bertrandite Be4H2O9Si2 was studied in optB86b-vdW, where its ΔE_f equals -2.60 eV atom⁻¹. Within HSE06+D3, defect stannite HgIn2Te4 is found to have a ΔE_f of -0.35 eV atom⁻¹. Within r2SCAN, o-lithium tetrahydridoborate is found to have a ΔE_f of -0.38 eV atom⁻¹. As measured, LiBH4 (Pnma) has a formation enthalpy of -45.6 kcal/mol (298 K). AgAsSe2 (space group #166) was studied in r2SCAN, where its ΔE_f equals -0.08 eV atom⁻¹. When AgAsSe2 (phase not stated) is measured, the formation enthalpy is -54.4 kJ/mol (298 K, EMF). pyrite-type nickel disulphide (space group #205) was studied in BEEF-vdW, with its ensemble's spread, where its ΔE_f equals -0.22 eV atom⁻¹. Experimentally, it has a formation enthalpy of -34 kcal/mol (298 K). Eu2O2(SO4) (space group C2/c) was studied in rev-vdW-DF2, where its ΔE_f equals -2.51 eV atom⁻¹. magnetoplumbite (lead hexaferrite) was studied in r2SCAN+rVV10, corrected for spin-orbit coupling, where its ΔE_f equals -1.67 eV atom⁻¹. Within HSE06+D3, chromic fluoride (space group #167) (remark: D3 may have made this false) is found to have a ΔE_f of -3.07 eV atom⁻¹. In the lab, CrF3 (R-3c) shows a formation enthalpy of -1159 kJ/mol (hexagonal, 298 K). gadolinium monoarsenide (space group #225) was studied in r2SCAN+D4, where its ΔE_f equals -1.76 eV atom⁻¹. In experiments on it, the formation enthalpy is -74.4 kcal/mol (NaCl structure). calcite (calcium carbonate) was studied in PBE, where its ΔE_f equals -2.27 eV atom⁻¹. When it is measured, the formation enthalpy is -1207 kJ/mol (trigonal). monazite europium orthophosphate was studied in LDA, where its ΔE_f equals -3.10 eV atom⁻¹. In the lab, it shows a formation enthalpy of -1870 kJ/mol, or -3.231 eV/atom (powder, 298 K, oxide melt solution calorimetry). Within r2SCAN+rVV10, EuLiPSe4 (space group #40) is found to have a ΔE_f of -1.05 eV atom⁻¹. tetragonal TlInSe2 (space group I4/mcm) was studied in optB86b-vdW, where its ΔE_f equals -0.52 eV atom⁻¹. gillespite (BaFeO10Si4) was studied in MS2, where its ΔE_f equals -2.69 eV atom⁻¹. Within r2SCAN, chalcopyrite copper aluminium disulphide (space group #122) is found to have a ΔE_f of -0.98 eV atom⁻¹. Within r2SCAN+D4, A15 trivanadium silicide is found to have a ΔE_f of -0.53 eV atom⁻¹. In experiments on V3Si (Pm-3n), the formation enthalpy is -186 kJ/mol, or -0.481 eV per atom. Within BLYP, gadolinium hexaboride (space group #221) is found to have a ΔE_f of -0.48 eV atom⁻¹. Within BEEF-vdW, with its ensemble's spread, gamma-InSe (space group R3m) is found to have a ΔE_f of -0.52 eV atom⁻¹. Experiment gives it a formation enthalpy of -118 kJ/mol (rhombohedral, 298 K). chalcopyrite CdSnP2 (space group I-42d) was studied in r2SCAN, where its ΔE_f equals -0.18 eV atom⁻¹. Experimentally, it has a formation enthalpy of -0.233 eV/atom. NdAlGe (space group I41md) was studied in LAK, where its ΔE_f equals -0.69 eV atom⁻¹. AgCd2GaS4 (space group #31) was studied in rev-vdW-DF2, where its ΔE_f equals -0.59 eV atom⁻¹. EuZnGeS4 (space group Fddd) was studied in r2SCAN, where its ΔE_f equals -1.12 eV atom⁻¹. Within HSE06+D3, HfAg (space group P4/nmm) is found to have a ΔE_f of -0.13 eV atom⁻¹. Cs2PdSe8 (space group #142) was studied in r2SCAN+D4, where its ΔE_f equals -0.57 eV atom⁻¹.